{"compound": "Sc2O3 (scandium oxide)", "space_group": "P-3m1, #164", "method": "DFT (PBEsol)", "εs": 25.9, "expt.": "Sc2O3 (bixbyite, Ia-3): static permittivity 14"}
{"compound": "AlC2InTi4", "space_group": "P-6m2, #187", "system": "under biaxial strain of +1.5% in the (0001) plane", "method": "DFT (PBE)", "density of states within about 0.2 eV of the Fermi energy [states/eV per atom]": 0.327, "energy relative to the unstrained structure [meV per atom]": 6.469, "mean in-plane normal stress in the tension-positive convention [GPa]": 4.682}
{"compound": "tetradymite-type Sb2SeTe2", "space_group": "R-3m", "system": "-2% biaxial strain in the (0001) plane", "method": "DFT-LDA", "lowest optical phonon frequency at Γ (imaginary shown as negative) [cm⁻¹]": 50.72}
{"compound": "Ge3Si3N8", "space_group": "Imm2", "system": "+3% biaxial strain in the (001) plane", "method": "DFT-LDA", "cell volume per atom [A^3/atom]": 9.2}
{"compound": "CsNiO8Sn3", "space_group": "Cm, #8", "method": "PBE+U", "cell volume per atom [A^3/atom]": 14.1}
{"compound": "ZnCr2O4 (zinc chromite)", "space_group": "I4_1/amd, #141", "system": "under biaxial strain of +1.5% in the (001) plane", "method": "DFT (PBEsol)", "cell volume per atom [A^3/atom]": 10.2, "expt.": "unstrained ZnCr2O4 (Fd-3m): volume 10.32 Å³/atom (298 K, diffraction)"}
{"compound": "O9Pb3Ti2Zr", "space_group": "Cmmm, #65", "system": "8 GPa", "method": "DFT (PBE)", "directional harmonic mean hole mass ⟨1/mh*⟩⁻¹ [m₀]": 0.453}
{"compound": "Ge5Sn3", "space_group": "P3m1, #156", "method": "PET-OMat-S (machine-learned potential)", "cell volume per atom [A^3/atom]": 28.5}
{"compound": "BrCs2Na2P", "space_group": "P4mm, #99", "method": "DFT-LDA", "elastic tensor component C33 [GPa]": 29.06, "elastic tensor component C44 [GPa]": 4.89, "ν (Hill average)": 0.321, "polycrystalline P-wave velocity [km/s]": 2.930, "transverse elastic wave velocity in the polycrystal [km/s]": 1.505, "ΘD (elastic) [K]": 158.5}
{"compound": "8H-SiC", "space_group": "P63mc", "method": "DFT (PBE)", "lattice parameter a [Å]": 3.100, "unit-cell edge length c [Å]": 20.27, "density [g/cm³]": 3.156, "avg. NN distance rNN [Å]": 1.898, "minimum first-shell coordination distance d_min of Si [Å]": 1.898, "largest Si–ligand distance in the first coordination shell [Å]": 1.906, "expt.": "a = 3.078, c = 20.108 Å (8H); SiC (phase not stated): density 3211 kg/m³, or 3.211 g/cm³ (whisker)"}
{"compound": "Ta2O5 (tantalum pentoxide)", "space_group": "Cmmm, #65", "method": "r2SCAN meta-GGA", "enthalpy of formation [eV/atom]": -3.10, "expt.": "Ta2O5 (phase not stated): formation enthalpy -2020 kJ/mol"}
{"compound": "CuF8K4Mn", "space_group": "P4/mmm, #123", "method": "r2SCAN meta-GGA", "net spin moment [Bohr magnetons per atom]": 0.42}